r2SCAN+rVV10 run on CdBe₃Se₄ in No. 33 finished: volume = 19.4 Å³/atom
r2SCAN run on cubic magnesium stannide finished: volume = 25.7 Å³/atom; vs expt.: volume = 25.73 Å³/atom (diffraction)
r2SCAN run on CdSi₁₂O₂₄ in No. 8 finished: volume = 16.6 Å³/atom
r2SCAN run on SrNdON in No. 129 finished: volume = 17.2 Å³/atom
r2SCAN+rVV10 run on CsAg₄Cd₅ in No. 129 finished: volume = 25.2 Å³/atom
r2SCAN run on YAgGe₂Se₄ in No. 42 finished: volume = 23.7 Å³/atom
r2SCAN run on MgHfPd2Zn in C2/m finished: volume = 16.6 Å³/atom
HSE06 run on La₇Cu₁₆SnO₃₂ in No. 1 finished: volume = 11.8 Å³/atom
r2SCAN run on K₂PdSi₅S₁₂ in No. 140 finished: volume = 27.6 Å³/atom
r2SCAN+U+rVV10 run on Tl₃CuBr₆ in No. 14 finished: volume = 29.3 Å³/atom
r2SCAN run on Li13Zn4N7 in R-3m finished: volume = 10.1 Å³/atom
r2SCAN+U run on CuAl₃O₆ in No. 148 finished: volume = 8.8 Å³/atom
r2SCAN run on AcRuO3 in Pnma finished: volume = 13.1 Å³/atom
r2SCAN+rVV10 run on Na₂SnGeP₂ in No. 31 finished: volume = 23.2 Å³/atom
r2SCAN+rVV10 run on Sr2CaSn2O7 in Cmc21 finished: volume = 13.7 Å³/atom
r2SCAN run on Ir8Pd3Hg3CdGa3Al6 in Pmm2 finished: volume = 15.1 Å³/atom
r2SCAN run on Mn₃AlC in No. 63 finished: volume = 11.8 Å³/atom
LDA run on Pt4In3Ga in Pmm2 finished: volume = 18.7 Å³/atom
r2SCAN run on Zr6RuSb2 in P-62m finished: volume = 21.8 Å³/atom
r2SCAN run on Ir₄Ga₈B in No. 142 finished: volume = 14.8 Å³/atom; vs expt.: volume = 14.76 Å³/atom (diffraction)
optB86b-vdW run on bismuth telluride (Bi₂Te₃) in No. 62 finished: volume = 34.5 Å³/atom; vs expt.: Bi2Te3 (R-3m): volume = 33.87 Å³/atom (diffraction)
r2SCAN run on Al3BC3 in P-3c1 finished: volume = 11.4 Å³/atom
HSE06 run on MgNiCuSn in F-43m finished: volume = 15.1 Å³/atom
r2SCAN run on Fe₂₃B₆ in No. 65 finished: volume = 10.2 Å³/atom; vs expt.: Fe23B6 (Fm-3m): volume = 10.74 Å³/atom (diffraction)